Calculated properties

Q: What does PBE+SOC give for NaCl-type barium oxide?
A: The volume is 21.8 Å³ per atom.

Q: What does r²SCAN give for lead cadmium telluride (Pb3CdTe4) (space group No. 123)?
A: The volume is 33.3 Å³ per atom.

Task: estimate the r²SCAN result for lithium bismuthide (space group No. 194).
Answer: volume 19.9 Å³ per atom

Q: What does r²SCAN give for PbMg2SeTe2 (space group No. 8)?
A: The volume is 34.3 Å³ per atom.

Task: estimate the CHGNet 0.3.0 (machine-learned potential) result for copper aluminum chromium sulfide (CuAlCr4S8) (space group No. 216) ((001)-plane biaxial strain: -0.75%).
Answer: volume 17.5 Å³ per atom

Q: What does PBE+D3(BJ) give for SnSSe (space group No. 156) ((0001)-plane biaxial strain: +1.6%)?
A: The volume is 24.5 Å³ per atom.

Q: What does PET-OMAD-S (machine-learned potential) give for ScCu2GaO4 (space group P312) (+3% biaxial strain in the (0001) plane)?
A: The volume is 12.3 Å³ per atom.

Task: estimate the GGA-PBEsol result for PtPdGeSi (space group No. 26) (uniaxially strained by +1.6% along [001]).
Answer: volume 15.4 Å³ per atom

Task: estimate the MACE-MPA-0 (machine-learned potential) result for Mo2CoNiP2 (space group P-62m) (+1% biaxial strain in the (0001) plane).
Answer: volume 12.0 Å³ per atom

Task: estimate the PBE+U result for Na2VP2O8 (space group P4bm).
Answer: volume 13.5 Å³ per atom
Experiment gives Na2VP2O8 (P21/c) a volume of 12.26 Å³/atom (diffraction).

Task: estimate the SevenNet-0 (machine-learned potential) result for the Ru-Co-Al compound RuCoAl (space group No. 63).
Answer: volume 12.7 Å³ per atom

Q: What does GGA-PBE give for Lu5Cr6In11 (space group Amm2)?
A: The volume is 22.5 Å³ per atom.

Task: estimate the PET-OMat-S (machine-learned potential) result for the Cu-Au-In compound CuAu2In3 (space group No. 156) (remark: doubtful: it relaxed to a cell whose proportions differ from the given one's by over 8%).
Answer: volume 22.5 Å³ per atom

Task: estimate the r²SCAN result for BaAlSi (space group P-6m2).
Answer: volume 27.8 Å³ per atom

Q: What does PET-OMat-S+D3(BJ) (machine-learned potential) give for potassium lithium gallium oxide (K2Li3GaO4) (space group No. 14) ((001)-plane biaxial strain: -0.8%)?
A: The volume is 12.1 Å³ per atom.

Task: estimate the GGA-PBEsol result for tungsten vanadium silicide (W3VSi8) (space group No. 10).
Answer: volume 13.2 Å³ per atom